With TASK, we obtain for löllingite-type RuAs2 (under uniaxial strain of +3% in the [001] direction, other dimensions fixed) a calculated smallest direct gap of 0.956 eV. Calculations on ordered AlTe0.75Se0.25At (P1) (at p = 2 GPa) with r²SCAN+D3(BJ) yield a calculated smallest direct gap of 1.457 eV. With HSE06+D3(BJ), we obtain for BiSbSSe2 (P3m1) a calculated smallest direct gap of 0.437 eV and a hole mass (harmonic mean over directions) of 0.188 m_e. Calculations on cubic perovskite CsYbCl3 (Pm-3m) with WC yield a calculated smallest direct gap of 0.838 eV. With PBE0, we obtain for Al2SiS (I-42d) (+2% axial strain in the [100] direction) a calculated smallest direct gap of 2.763 eV. With PBEsol, we obtain for rhombohedral perovskite CsGeCl3 a calculated smallest direct gap of 1.194 eV. With HISS, we obtain for LaAlSe2 (Pmn21) a calculated smallest direct gap of 2.141 eV, a hole mass (harmonic mean over directions) of 0.461 m_e, a shear modulus (Hill average) of 40.71 GPa, a Young's modulus (Hill average) of 97.25 GPa, a Poisson's ratio (Hill average) of 0.194 and a longitudinal speed of sound in a polycrystal of 4.404 km/s. Calculations on CaGa2P2O7 (R32) with evGW0@r²SCAN yield a calculated smallest direct gap of 6.488 eV. Calculations on CuAu-ordered AlGaN2 (P-4m2) with HSE06 yield a calculated smallest direct gap of 4.178 eV. With r2SCAN, we obtain for GaAl2N3 (P3m1) (under biaxial strain of +1% in the (0001) plane) a calculated smallest direct gap of 3.461 eV. Experimentally, GaAl2N3 (alloy, P63mc) has a band gap of 4.87 eV (film, optical transmittance and reflectance). Calculations on Sn3CdSSe3 (R3m) with PBEsol (remark: doubtful: the gap is so narrow that the bands may be crossed or inverted) yield a calculated smallest direct gap of 0.078 eV. With DD-r²SCANH, we obtain for Li3H3N2 (Pm) a calculated smallest direct gap of 5.023 eV.